DFT results

According to HSEsol, neutral Bi$_\text{i}$ in BiFeLaBaO$_6$ (space group Cm) (cell size N$_{atoms}$ = 30) has a net μ$_{spin}$ per cell of 13 μ_B and a largest atomic spin magnetic moment of 3.967 μ_B.
According to r²SCAN, PtTa$_8$ (space group Fmmm) has a computed band gap of 0.0 eV.
According to r2SCAN+SOC, ZnNiRhTa (space group I-4m2) (remark: doubtful: the average over energy may be far from the value at the Fermi level itself, and can even change the other way) has a DOS near E$_F$ (about ±0.4 eV) of 0.556 states/eV per atom.
At the rVV10 level, a 2D slab of ordered SnS$_{1.5}$Te$_{0.5}$ (space group C2/m) (2 ML) shows an energy of cleavage of 0.4 J m-2.
In the lab, Sn (I41/amd) shows a mean surface energy of 0.68 J/m² (at the melting point). According to SevenNet-l3i5 (machine-learned potential), the bct Sn (001) surface (space group I4/mmm) (d$_{slab}$ = 11.8 Å) has a surface energy per unit area of 0.2 J m-2.
According to PET-OMAD-S (machine-learned potential), the Al$_2$PtBa$_2$ (11-20) surface (space group R-3m) (d$_{slab}$ = 6.4 Å) has a surface energy per unit area of 0.6 J m-2.
According to GW (G₀W₀@r2SCAN), In8P5As3 (space group Cm) has a computed largest gap near E$_F$ of 0.855 eV and a computed gap between the highest occupied and lowest unoccupied levels of 0.855 eV.
According to r²SCAN, Tl substituting for Al in AuAl (space group P-31m) (1 in 18) has a lattice parameter a of 7.443 Å, a lattice parameter c of 4.814 Å, an avg. dopant–NN distance (5 neighbors) of 2.817 Å and a relative variation of the volume per atom of 2.340 %.
Measurements on GaTe (P63/mmc) find a smallest direct gap of 1.45 eV (film, optical transmission). According to HSE06+D3(BJ), Sc$_\text{Te}$ in hexagonal GaTe (substitution level 1/16) has a computed largest gap near E$_F$ of 0.561 eV and a computed gap between the highest occupied and lowest unoccupied levels of 0.000 eV.
According to PET-OMat-S (machine-learned potential), AgNiPt$_2$ (space group R-3m) has a bulk modulus of 180 GPa.
According to r²SCAN, the LaBaS$_2$F (100) surface (space group P4/nmm) (d$_{slab}$ = 4.2 Å) has a surface energy per unit area of 0.6 J m-2.
At the r²SCAN level, Si$_\text{C}$ (7-fold site) in Ni$_5$Ce$_2$C$_3$ (space group P4/mbm) (substitution level 1/12) (remark: doubtful) shows a DOS near E$_F$ (about ±0.4 eV) of 0.690 states/eV per atom, a spin polarisation near the Fermi level of -0.31 %, a net μ$_{spin}$ per cell of 0.400 μ_B and a largest atomic spin magnetic moment of 0.777 μ_B.
Measurements on Cu3N (Pm-3m) find a = 3.807 Å (ReO3 type). At the r²SCAN level, Cu$_3$N (space group Pm-3m) shows a lattice parameter a of 3.788 Å.
According to vdW-DF, Al$_2$Cu$_3$NiHf$_2$ (space group P3m1) has a DOS near E$_F$ (about ±0.2 eV) of 0.411 states/eV per atom.
According to WC, ZnCd$_2$SeTe$_2$ (space group Cmc2$_1$) has an average electron effective mass of 0.06 m0.
At the HSE06 level, RhLiNaKH$_6$ (space group F-43m) shows a transverse acoustic velocity v$_T$ in polycrystalline form of 2.853 km/s and a Debye temperature from elastic constants of 427.2 K.
According to r2SCAN+SOC, the AuYCaGe (110) surface (space group F-43m) (d$_{slab}$ = 7.5 Å) has a surface energy per unit area of 0.8 J m-2.
At the r²SCAN level, ZrTiSi2Te2 (space group P4mm) (remark: doubtful: it relaxed to a cell whose proportions differ from the given one's by over 8%) shows a DOS near E$_F$ (about ±0.4 eV) of 0.264 states/eV per atom, an arithmetic mean of the Voigt and Reuss shear moduli of 33.40 GPa, a Young's modulus E in the Hill approximation of 79.03 GPa, an elastic stiffness c11 of 180.9 GPa, an elastic stiffness c12 of 34.84 GPa and an elastic stiffness c13 of 14.21 GPa.
At the HSE06 level, the (001) surface of V5Ru2 (space group C2/m) (13.1 Å film) (remark: doubtful: it includes the strain energy of another functional's geometry) shows a surface energy per unit area of 3.3 J m-2.
According to r²SCAN, the ordered Ga$_{0.5}$Al$_{0.5}$N (010) surface (space group Cm) (d$_{slab}$ = 6.3 Å) has an ionization potential of 6.1 eV.
According to PBEsol, the (001) surface of Y2SnTe4 (space group C2/m) (20.3 Å film) has an ionization potential of 4.9 eV.
At the r²SCAN level, the KGeNO (100) surface (space group Pca2$_1$) (d$_{slab}$ = 8.6 Å) shows a surface energy per unit area of 0.9 J m-2.
At the PBEsol level, TiTaRu6 (space group P4/mmm) shows a DOS near E$_F$ (about ±0.4 eV) of 1.145 states/eV per atom.
According to r2SCAN+D4, ordered In$_{0.6}$Ga$_{0.4}$P$_{0.6}$Sb$_{0.4}$ (space group Cm) (remark: doubtful: it includes the strain energy of another functional's geometry) has a formation energy of -0.3 eV/atom.